Computed values

As2Se3 in C2/m; r²SCAN+D3(BJ) (remark: doubtful: it includes the strain energy of another functional's geometry); formation energy: -0.11 eV per atom [experiment: As2Se3 (P21/c): formation enthalpy -86.11 kJ/mol (powder, 298.15 K, fluorine combustion calorimetry)]
alpha-quartz SiO2 in P3221; PBE (remark: doubtful: it includes the strain energy of another functional's geometry); formation energy: -2.80 eV per atom [experiment: formation enthalpy -910.94 kJ/mol (alpha, 298 K)]